First-principles data

- TiGeSiO6 in No. 3, ε_[001] = -1.2%, uniaxial: r²SCAN me* 3.30 m_0
- Ca5Ga2As6 in Pbam, -1.2% biaxial strain in the (100) plane: PET-OMAD-S (machine-learned potential) energy difference ΔE with respect to the unstrained lattice 2.614 meV per atom, ⟨σ∥⟩ (tension positive) -1.515 GPa
- PbSb2O6-type SrSb2O6, biaxial ε∥ = +3%, (0001) plane: PBE+D3(BJ) V/N 15.4 A^3/atom; vs measured: unstrained SrSb2O6 (P-31m): volume 14.35 Å³/atom (294 K, diffraction)
- Co4HfZrSi4 in No. 65, ε_[010] = +3%, uniaxial: AM05 near-Fermi-level density of states (DOS, window half-width ≈ 0.2 eV) 0.501 states/eV per atom
- CdHgSeTe in R3m: PBEsol length of lattice vector a 4.472 Å, unit cell dimension c 21.84 Å, calculated density 6.843 g/cm^3, average nearest-neighbor distance 2.686 Å, d_min(Se–first shell) 2.631 Å, maximum distance from Se to its first-shell neighbors 2.706 Å
- Ga5InAs6 in P3m1: LDA V/N 23.4 A^3/atom
- Pd2Ni2SiGe3 in No. 6, biaxial ε∥ = -1.5%, (001) plane: PBEsol V/N 14.1 A^3/atom
- AlBN2 in No. 156, ε_[11-20] = -2%, uniaxial: PBEsol length of lattice vector a 2.857 Å, unit cell dimension c 4.685 Å, calculated density 3.349 g/cm^3, average nearest-neighbor distance 1.632 Å, d_min(N–first shell) 1.516 Å, maximum distance from N to its first-shell neighbors 1.894 Å
- NbW2MoS5Te3 in No. 6, biaxial ε∥ = -1%, (001) plane: rev-vdW-DF2 V/N 20.6 A^3/atom
- HfTiTa2O8 in No. 21: vdW-DF-cx (remark: doubtful: it includes the strain energy of another functional's geometry) ΔEf -3.10 eV per atom
- LuGaSn in No. 74, at 3 GPa: PBE+D3(BJ) near-Fermi-level density of states (DOS, window half-width ≈ 0.2 eV) 0.464 states/eV per atom
- HfTi2NiSi4 in No. 6: PET-OMat-S (machine-learned potential) Hill-averaged shear modulus GH 47.79 GPa, modulus of elasticity (Hill average) 126.1 GPa
- fluorite-type CoSi2: GFN1-xTB (tight binding) (remark: without LO-TO splitting) highest optical phonon frequency at Γ 337 cm⁻¹
- NiAgCu4 in R-3m: vdW-DF-cx (remark: doubtful: it relaxed to a cell whose proportions differ from the given one's by over 8%) V/N 14.6 A^3/atom
- TaNbC in No. 156, P3m1-type order, 10% pairs of dissimilar atoms: PBEsol near-Fermi-level density of states (DOS, window half-width ≈ 0.4 eV) 0.391 states/eV per atom
- Pb2CGe in No. 115, +0.75% shear deformation between [001] and [100]: LDA calculated band gap Eg 0.00 eV
- In2AlP3 in P3m1, +1.6% uniaxial strain along [0001], other dimensions held: PBE hole effective mass (harmonic mean over directions) 0.189 m_0, energy difference ΔE with respect to the unstrained lattice 2.270 meV per atom, uniaxial stress (tension positive) 2.057 GPa
- ZrTiSe4 in No. 10: r2SCAN+D3(BJ) d_min(Zr–first shell) 2.668 Å, maximum distance from Zr to its first-shell neighbors 2.668 Å
- InBN2 in No. 189: rev-vdW-DF2 lowest ω_opt(Γ) (< 0 if imaginary) -207.9 cm⁻¹
- WMo3Te8 in No. 187, ε_[1-100] = +1%, uniaxial: HSE06@PBE calculated minimum vertical band gap 1.331 eV
- Ba2LaNbO6 in No. 12: r²SCAN me* 0.81 m_0
- CdHgZn2S4 in P3m1, +2.4% biaxial strain in the (0001) plane: GW (G₀W₀@PBE) calculated band gap Eg 1.42 eV
- SnSi4Ge5 in No. 119: GFN1-xTB (tight binding) (remark: doubtful: the gap is so narrow that the bands may be inverted) me* 0.24 m_0
- MgHfO3 in R3c: PBE calculated density 7.195 g/cm^3, average nearest-neighbor distance 2.044 Å, length of lattice vector a 5.294 Å, unit cell dimension c 14.30 Å, average of the 3 shortest interatomic distances from the Mg site 2.065 Å